Simulation summary

- S₈SnTiZr₂ [P2/m]: rSCAN calculated band gap 0.00 eV
- CaO₂RuTe [P4/mmm]: SevenNet-l3i5 (machine-learned potential) (remark: without LO-TO splitting) ω_max(Γ) 423 cm-1
- FeNiPt₂ [P3m1]: PET-OMat-S (machine-learned potential) (remark: without LO-TO splitting) ω_max(Γ) 284 cm-1
- AlGeKO₄ [P31c], on the lattice of KAlSiO4: PBE0@PBE calculated band gap 6.58 eV
- NbW [Pm3̄m]: TPSS (remark: doubtful: it includes the strain energy of another functional's geometry) energy difference ΔE with respect to the P21/m phase 12.23 meV per atom
- Nb3MoN4 [Pmm2], +4.5% uniaxial strain along [010]: LAK DOS within ~0.2 eV of E_F 0.293 states/eV per atom
- SC16 AsGa, -1.5% biaxial strain in the (111) plane: Tersoff (force field) volume 20.3 A^3/atom; vs experimental value: unstrained AsGa (F-43m): volume = 22.59 Å³/atom (diffraction)
- AlTaS4 [Cmmm]: PBEsol longest S bond length in the first coordination shell 2.533 Å
- CoCu₃MnPd₃ [P4̄m2]: SevenNet-l3i5 (machine-learned potential) Voigt–Reuss–Hill shear modulus 44.77 GPa, isotropic Young's modulus in the Voigt–Reuss–Hill (VRH) scheme 121.8 GPa, elastic stiffness constant C11 180.0 GPa, elastic stiffness constant C12 127.1 GPa, elastic stiffness constant C13 127.2 GPa, elastic stiffness constant C33 186.4 GPa
- CSi₃Sn₂ [P3m1], +3% biaxial strain in the (0001) plane: PET-OMat-S (machine-learned potential) volume 22.3 A^3/atom
- zinc blende AlP: LDA effective mass of electrons 0.32 m_e
- 2H-Se₂W [P6₃/mmc], +2% biaxial strain in the (0001) plane: MACE-MPA-0+D3(BJ) (machine-learned potential) lowest ω_opt(Γ) (< 0 if imaginary) 20.07 cm-1